lithium thiogallate (Fdd2) was studied in PBEsol, where its V/N equals 20.1 Å³/atom. In experiments on LiGaS2 (Pna21), the volume is 19.90 Å³/atom (diffraction).